LaPdIn2 (Cmcm) was studied in SCAN, where its D(E) averaged from about 0.4 eV below to about 0.4 eV above EF equals 0.536 states/eV per atom.
Ca2NbO3 (C2/m) was studied in r²SCAN, where its V/N equals 12.4 A^3/atom.
Within r²SCAN, K2CaH3F (Immm) (+0.5% biaxial strain in the (001) plane) is found to have a softest optical mode frequency at q = 0 (negative if unstable) of 69.53 cm⁻¹.
Zn4SSe2Te (R3m) was studied in r²SCAN, where its direction-averaged hole mass mh (harmonic mean) equals 0.306 m_0.
TiNbSi2 (Immm) was studied in GGA-PBEsol, where its bulk modulus K equals 159 GPa.
As measured, unstrained BiO2 (C2/c) has an optical gap of 2.0 eV (at an unstated temperature). Within GGA-PBEsol, bismuth tetroxide (C2/c) (uniaxially strained by -0.8% along [100]) is found to have a theoretical E_gap of 1.18 eV.
Y2InS (R-3m) was studied in PET-OMat-S (machine-learned potential) (remark: without LO-TO splitting), where its highest phonon wavenumber at q = 0 (without LO–TO splitting) equals 286 cm⁻¹.
Within GGA-PBEsol, Zr4Zn3In (P4/mmm) is found to have a mass density of 7.516 g/cc, a mean NN distance of 2.908 Å, a length of lattice vector a of 4.341 Å, a cell length c of 7.922 Å and a Zn-site bond length averaged over the 12 nearest neighbours of 2.969 Å.
Experiment gives BaCd2As2 (P-3m1) at ambient pressure a thermal conductivity of 2.83 W/(m K) (polycrystal, 295 K, laser flash) and a thermal conductivity of 2.8 W/(m K) (polycrystal, 300 K, less the electrons' part). CaAl2Si2-type BaCd2As2 (P-3m1) (at 1 GPa) was studied in r²SCAN, where its softest optical mode frequency at q = 0 (negative if unstable) equals 58.27 cm⁻¹, its average κL at 300 K equals 4.032 W/m-K, its κph(300 K) perpendicular to the c axis equals 4.383 W/m-K, its κph ∥ c at 300 K equals 3.331 W/m-K and its κl,avg (300 K, no isotope scattering) equals 4.075 W/m-K.
gold (Im-3m) was studied in vdW-DF2, where its D(E) averaged from about 0.4 eV below to about 0.4 eV above EF equals 0.300 states/eV per atom.
Within r²SCAN, Sc2S3 (C2/m) (-2.25% uniaxial strain along [010], other dimensions held) is found to have a static dielectric constant κ of 18.0.
V5MoNi2 (P-4m2) was studied in PET-OMat-S (machine-learned potential), where its polycrystalline transverse sound velocity equals 3.518 km s⁻¹ and its Debye temperature from elastic constants equals 497.5 K.
BaIn2Se2Te2 (Cccm) was studied in r2SCAN+D3(BJ)-ATM, where its V/N equals 35.0 A^3/atom.
TaVMoRu (P4mm) was studied in r2SCAN+SOC, where its V/N equals 15.0 A^3/atom.
GaAlO3 (R-3) was studied in TM, where its formation energy equals -2.56 eV per atom.
SrAgO2 (P4/mmm) was studied in r²SCAN, where its V/N equals 14.8 A^3/atom.
Within SOGGA, CuAgCdGeS2Te2 (P1) is found to have a V/N of 24.4 A^3/atom.
Within HSE, lithium tetraselenophosphate (P-43m) is found to have a c44 of 3.30 GPa, a ν (Hill average) of 0.274, a longitudinal acoustic velocity (polycrystalline average) of 2.617 km s⁻¹, a polycrystalline transverse sound velocity of 1.460 km s⁻¹ and a Debye temperature from elastic constants of 153.9 K.
In experiments on MgTiO3 (R-3), the refractive index is 2.19 (geikielite (hexagonal), mean index). Within r²SCAN, ilmenite-type magnesium metatitanate is found to have a softest optical mode frequency at q = 0 (negative if unstable) of 226.7 cm⁻¹, a ⟨ε∞⟩ of 4.385, an isotropically averaged refractive index n(λ → ∞) of 2.094 and a birefringence Δn (ne − no) of -0.272.
Within r²SCAN, FrYSe2 (R-3m) is found to have a formation energy of -1.99 eV per atom.
Within r2SCAN+D3(BJ)-ATM, Cs2Rb2BeAsP (R3m) (+2.25% biaxial strain in the (0001) plane, other dimensions held) (remark: without LO-TO splitting) is found to have a highest phonon wavenumber at q = 0 (without LO–TO splitting) of 825 cm⁻¹.
Within HSE03, InSiTe3 (P-31m) (+1.6% (0001) biaxial strain) is found to have a theoretical minimum vertical band gap of 1.160 eV.
Within SevenNet-0 (machine-learned potential), HfTiNbN3 (I4mm) (at 4.5 GPa) is found to have a softest optical mode frequency at q = 0 (negative if unstable) of 86.89 cm⁻¹.
Within HSE, Y3ScPt4 (P4/mmm) is found to have a theoretical E_gap of 0.00 eV.